Computed values

crystal & symmetry & theory & remark & result & experimental value \\
\hline
MnO2 & Pa-3 & r²SCAN+U & - & calculated minimum direct band gap 1.14 eV & MnO2 (P42/mnm): band gap = 0.26 eV (powder) \\
clogauite (PbBi$_4$Te$_4$S$_3$) & - & hybrid DFT (HSE06) & - & calculated minimum direct band gap 0.69 eV & - \\
rubidium lead trichloride & Amm2 & hybrid DFT (HSE06) & - & calculated minimum direct band gap 3.60 eV & - \\
A-site-ordered spinel CuInCr$_4$S$_8$ & - & DFT (r2SCAN) & - & calculated minimum direct band gap 1.15 eV & - \\
rhombohedral lanthanum ferrite & - & r²SCAN+U+rVV10 & - & calculated minimum direct band gap 2.75 eV & - \\
cadmium orthovanadate & C2/m & hybrid DFT (HSE06) & - & calculated minimum direct band gap 4.27 eV & - \\
CrVO$_5$ & P4/n & r²SCAN+U & - & calculated minimum direct band gap 0.82 eV & - \\
SrBeGe$_2$S$_6$ & I4/mcm & hybrid DFT (HSE06) & - & calculated minimum direct band gap 1.95 eV & - \\
KBeP & C2/m & r²SCAN+rVV10 & - & calculated minimum direct band gap 2.47 eV & - \\
ZnGe5As2 & P2 & hybrid DFT (HSE06) & - & calculated minimum direct band gap 0.66 eV & - \\
Mg$_3$NF$_3$ & Pm-3m & hybrid DFT (HSE06) & - & calculated minimum direct band gap 5.33 eV; density ρ 3.20 g/cm3; formation energy ΔE$_{cp}$ relative to the most competing phases -11 meV atom⁻¹ & density = 3.18 g/cm³ (cubic, X-ray density, powder X-ray diffraction) \\
dicalcium cuprate & Immm & hybrid DFT (HSE06) & - & calculated minimum direct band gap 3.69 eV; density ρ 4.25 g/cm3 & density = 4.28 g/cm³ (single crystal, directly measured density) \\
Ba2MnV2O7 & P-421m & DFT (r2SCAN) & - & calculated minimum direct band gap 0.43 eV & - \\
Rb2LiAlF6 & P-3m1 & r²SCAN0 & - & calculated minimum direct band gap 11.34 eV; density ρ 4.03 g/cm3; formation energy ΔE$_{cp}$ relative to the most competing phases 6 meV atom⁻¹ & - \\
BaBe$_2$(PO$_4$)$_2$ & P-3 & DFT (r2SCAN) & - & calculated minimum direct band gap 6.16 eV & - \\
Ho2LuScS6 & R3 & hybrid DFT (HSE06) & 4f levels left out & calculated minimum direct band gap 3.34 eV & - \\